{"compound": "PbSnSSe", "space_group": "R3m", "system": "(11-20) facet, 6.3 Å thick film", "method": "HSE06", "calculated smallest direct gap [eV]": 1.036}
{"compound": "anti-K2NiF4-type Ca4P2O", "system": "(1 0 0) facet, 11.3 Å thick film", "method": "PBEsol0", "calculated smallest direct gap [eV]": 1.331}
{"compound": "r-BN", "space_group": "R3m", "system": "sheet, 3 layers", "method": "HSE06@PBE", "calculated smallest direct gap [eV]": 5.804, "measured": "BN (hexagonal (h-BN), P63/mmc): smallest direct gap = 6.4 eV (film, 300 K, photocurrent spectroscopy)"}
{"compound": "monoclinic LiYO2", "system": "(0 1 0) facet, 9.1 Å thick film", "method": "PBEsol", "calculated smallest direct gap [eV]": 3.000}